First-principles data

DFT (PBE) predicts that open-framework elemental silicon (Si24) (-1.2% [010] uniaxial strain) has an electron band mass of 0.31 m0. As measured, unstrained Si (phase not stated) has an electron mass of 0.19 m_e (smallest effective mass). r2SCAN+rVV10 predicts that Zr2SnSiO8 in Cmm2 has a formation energy from the elements of -3.0 eV atom⁻¹. SevenNet-l3i5 (machine-learned potential) predicts that HfFe2BaO6 in R3 ((10-10) plane strained biaxially by +1%) has an E_strained − E_unstrained of 1.457 meV per atom and a mean biaxial stress (tension positive) of 1.709 GPa. MACE-MPA-0 (machine-learned potential) predicts that Al2CoTi in Fm-3m (constrained to the FeCoAl2 lattice) has a longitudinal sound velocity vl (polycrystalline) of 8.429 km/s, a transverse elastic wave velocity in the polycrystal of 4.061 km/s and a Debye temperature from elastic constants of 600.3 K. PET-OMat-S (machine-learned potential) predicts that Mg3SbH3 in Pm-3m has a V/N of 21 Å3/atom. DFT (PBE) predicts that hcp elemental tantalum in P6_3/mmc has a density of states within about 0.2 eV of the Fermi energy of 1.301 states/eV per atom, a mean Fermi velocity ⟨vF⟩ of 4.621 10⁵ m/s and an energy relative to bcc of 275.5 meV per atom. DFT (r2SCAN) gives Ta2Al2Pb3BaO12 in I4mm a formation energy from the elements of -2.6 eV atom⁻¹. DFT (PBEsol) predicts that a freestanding sheet of AlN (aluminium nitride) has an electron band mass of 0.48 m0. PET-OMat-S (machine-learned potential) predicts that Nb2TiN3 in P-3m1 has a formation energy from the elements of -1.2 eV atom⁻¹. DFT (PBE) predicts that Cd2ZnTe3 in Cmc21 (-1% biaxial strain in the (010) plane) has a directional harmonic mean hole mass ⟨1/mh*⟩⁻¹ of 0.184 m0, an E_strained − E_unstrained of 1.274 meV per atom and a mean biaxial stress (tension positive) of -0.610 GPa. GW (G0W0 from PBE) gives CsCl-type caesium bromide (at 2 GPa) a calculated bandgap of 6.8 eV. When CsBr (Pm-3m) at ambient pressure is measured, the band gap is 7.3 eV. hybrid DFT (HSE06) gives KCsTeCl6 in F-43m ((111) plane strained biaxially by +4.5%) a calculated bandgap of 3.6 eV.